How well do first-principles methods describe RbNa8Ga3P6 (Pnma)?

### Volume
| source | value | notes |
|---|---|---|
| r²SCAN | 23.53 Å³/atom | calculated |
| measured | 23.76 Å³/atom | 200 K, diffraction |